Rb2BaLaF8 (No. 119)
functional: r2SCAN meta-GGA
magnetic moment at the F site: 0.13 μ_B

Na4La3CeSe8 (R-3m)
functional: r2SCAN+rVV10
magnetic moment at the Ce site: 1.01 μ_B

RbYPuBr6 (No. 163)
functional: r2SCAN+U
magnetic moment at the Y site: 0.03 μ_B
magnetic moment at the Pu site: 5.55 μ_B

CsMn2PuCl8 (No. 148)
functional: r2SCAN+U
magnetic moment at the Mn site: 4.27 μ_B
magnetic moment at the Pu site: 4.75 μ_B

Li3In3RhO8 (No. 166)
functional: r2SCAN meta-GGA
magnetic moment at the Rh site: 0.58 μ_B

Ni8Pt2Zn (No. 12)
functional: r2SCAN meta-GGA
magnetic moment at the Pt site: 0.30 μ_B
magnetic moment at the Zn site: -0.04 μ_B

AlCrRhO6 (P42nm)
functional: r2SCAN meta-GGA
magnetic moment at the Cr site: 1.51 μ_B
magnetic moment at the Rh site: -0.61 μ_B

FeNi3 (No. 166)
functional: r2SCAN meta-GGA
magnetic moment at the Fe site: 2.88 μ_B
experiment: FeNi3 (Pm-3m): ordered moment 2.97 μB (for Fe, neutron diffraction)